triclinic HfS<sub>5</sub>TeZr<sub>2</sub> in P1
functional: HSE06+D3
length of lattice vector a: 6.400 Å
unit-cell edge length b: 6.401 Å
c-axis lattice parameter: 7.320 Å
ρ<sub>calc</sub>: 4.802 g/cm^3
average nearest-neighbor distance: 2.575 Å
shortest bond length from Hf to its first coordination sphere: 2.525 Å

NbMoCu3Al3 in Pmm2, +1.2% uniaxial strain along [001]
functional: DFT-r2SCAN
length of lattice vector a: 3.775 Å
unit-cell edge length b: 3.899 Å
c-axis lattice parameter: 7.760 Å
ρ<sub>calc</sub>: 6.695 g/cm^3
average nearest-neighbor distance: 2.619 Å
shortest bond length from Al to its first coordination sphere: 2.536 Å

Cr2Al in P-3m1, spins 120° spiral
functional: DFT-PBEsol
length of lattice vector a: 4.058 Å
c-axis lattice parameter: 2.524 Å
ρ<sub>calc</sub>: 6.042 g/cm^3
average nearest-neighbor distance: 2.450 Å
measured: Cr2Al (I4/mmm): density 5.633 g/cm³ (X-ray)

orthorhombic Co<sub>2</sub>Rh<sub>3</sub>Ru<sub>3</sub> in Pmm2
functional: DFT-r2SCAN
length of lattice vector a: 2.675 Å
unit-cell edge length b: 4.237 Å
c-axis lattice parameter: 9.246 Å
ρ<sub>calc</sub>: 11.56 g/cm^3
average nearest-neighbor distance: 2.607 Å
shortest bond length from Co to its first coordination sphere: 2.592 Å

orthorhombic CPV<sub>3</sub> in Cmcm, -0.5% biaxial strain in the (001) plane
functional: DFT-r2SCAN
length of lattice vector a: 3.095 Å
unit-cell edge length b: 9.580 Å
c-axis lattice parameter: 7.514 Å
ρ<sub>calc</sub>: 5.837 g/cm^3
average nearest-neighbor distance: 2.082 Å
shortest bond length from V to its first coordination sphere: 1.972 Å

triclinic GeSe<sub>3</sub>Tl<sub>2</sub> in P-1, +1.5% biaxial strain in the (001) plane
functional: DFT-r2SCAN
length of lattice vector a: 7.106 Å
unit-cell edge length b: 7.175 Å
c-axis lattice parameter: 8.741 Å
ρ<sub>calc</sub>: 6.399 g/cm^3
average nearest-neighbor distance: 2.610 Å
shortest bond length from Ge to its first coordination sphere: 2.318 Å
measured: GeSe3Tl2 (P-1): a = 6.925, b = 6.934, c = 8.771 Å (X-ray diffraction, on the paper's own axes); unstrained GeSe3Tl2 (triclinic, P-1): density 6.81 g/cm³ (X-ray density)

monoclinic Mg<sub>2</sub>Ni<sub>2</sub>Si<sub>3</sub> in C2/m, at 8 GPa
functional: DFT-r2SCAN
length of lattice vector a: 8.955 Å
unit-cell edge length b: 3.713 Å
c-axis lattice parameter: 6.141 Å
ρ<sub>calc</sub>: 4.537 g/cm^3
average nearest-neighbor distance: 2.337 Å
shortest bond length from Si to its first coordination sphere: 2.264 Å

tetragonal MgPt<sub>9</sub>Ti<sub>2</sub> in P4/mmm
functional: DFT-PBEsol
length of lattice vector a: 3.902 Å
c-axis lattice parameter: 11.69 Å
ρ<sub>calc</sub>: 17.51 g/cm^3
average nearest-neighbor distance: 2.713 Å

tetragonal BaO<sub>12</sub>Sr<sub>3</sub>Zr<sub>4</sub> in P-42m, -0.5% biaxial strain in the (001) plane
functional: DFT-r2SCAN
length of lattice vector a: 5.790 Å
c-axis lattice parameter: 8.411 Å
ρ<sub>calc</sub>: 5.637 g/cm^3
average nearest-neighbor distance: 2.205 Å
shortest bond length from Zr to its first coordination sphere: 2.086 Å
longest Zr–neighbour distance in the first coordination sphere: 2.119 Å

TaVPd in P4mm
functional: DFT-r2SCAN
length of lattice vector a: 3.169 Å
c-axis lattice parameter: 9.232 Å
ρ<sub>calc</sub>: 12.12 g/cm^3
average nearest-neighbor distance: 2.664 Å
shortest bond length from Ta to its first coordination sphere: 2.699 Å
longest Ta–neighbour distance in the first coordination sphere: 3.220 Å

orthorhombic OTi<sub>2</sub>Zn in Cmcm
functional: DFT-r2SCAN
length of lattice vector a: 2.912 Å
unit-cell edge length b: 16.78 Å
c-axis lattice parameter: 4.084 Å
ρ<sub>calc</sub>: 5.895 g/cm^3
average nearest-neighbor distance: 2.173 Å

monoclinic C<sub>12</sub>H<sub>4</sub>Br<sub>4</sub>O<sub>2</sub> in P2<sub>1</sub>/c, at 4 GPa
functional: r2SCAN+D3(BJ)
length of lattice vector a: 4.434 Å
unit-cell edge length b: 10.33 Å
c-axis lattice parameter: 12.16 Å
ρ<sub>calc</sub>: 3.081 g/cm^3
average nearest-neighbor distance: 1.327 Å
shortest bond length from C to its first coordination sphere: 1.077 Å